[PBEsol+D3] Na4TlI5 (space group Immm): harmonic average of the effective mass of holes over crystal directions = 0.676 m0
[DFT (PBEsol)] Rh2Pt (space group Pnma), neutral Pt vacancy, Rh-rich environment, 24 atoms per supercell: energy of formation = 1.98 eV
[DFT (PBEsol)] NdBi2O4I (space group P4/mmm): lattice parameter a = 3.946 Å, c = 9.498 Å, mass density = 8.456 g/cc, average nearest-neighbor distance ⟨dNN⟩ = 2.440 Å, avg. distance from Bi to its 4 NNs = 2.251 Å [measured: a = 3.96, c = 9.611 Å (diffraction)]
[HSEsol] SrLa4 (space group I4/mmm), substitutional Ta on the Sr site, 1-in-5 replacement: DOS near EF (about ±0.4 eV) = 1.158 states/eV per atom